Simulation summary

SnSiS2Se2, sheet / LDA (remark: doubtful: the gap is so narrow that the bands may be crossed or inverted) / calculated E_g (direct) 0.580 eV
Cr5Te8 [P-3m1], (0001) in-plane biaxial strain of +2%, no out-of-plane cell relaxation / PET-OMat-S (machine-learned potential) / strain energy per atom 5.387 meV/atom / average in-plane stress (tensile positive) 1.657 GPa
LaCeBr6 [P-6], -1.5% uniaxial strain along [0001] / LDA / net magnetization 0.12 Bohr magnetons per atom
GeSi2Sn [Pmm2], shear strain of +1.5% between the [100] and [001] directions / GFN1-xTB (tight binding) / lowest ω_opt(Γ) (< 0 if imaginary) 57.29 1/cm
PbNbO3 [Pm-3m], -3.6% biaxial strain in the (001) plane, other dimensions held / PBE / calculated energy band gap 0.00 eV
O4SiSn [P-42_1m], lattice parameters set to SnGeO4 values / PBE0@PBE / calculated energy band gap 3.76 eV
cubic cesium thallium trichloride [Fm-3m], +1.5% uniaxial deformation along [111] / PBEsol+D3 / hole conductivity effective mass (directional harmonic mean) 0.504 m_e
diamond cubic Si [Fd-3m] / r²SCAN / atomic volume 20.2 Å³/atom; vs expt.: volume 20.02 Å³/atom (diffraction)
Co2Ni3Si10 [R-3m], -1.6% biaxial strain parallel to (0001) / PBEsol / DOS near E_F (about ±0.4 eV) 0.207 states/eV per atom / strain energy per atom 7.494 meV/atom / average in-plane stress (tensile positive) -6.099 GPa
Al3O6Sc [Cm] / MACE-MPA-0+D3(BJ) (machine-learned potential) / K_0 184 GPa
Cu7InO4 [C2/m], (001) in-plane biaxial strain of +2.25%, no out-of-plane cell relaxation / PBE+D3(BJ) / calculated energy band gap 0.62 eV
aluminum nitride / PBEsol / calculated E_g (direct) 4.268 eV; vs expt.: band gap 6.2 eV (2H, direct)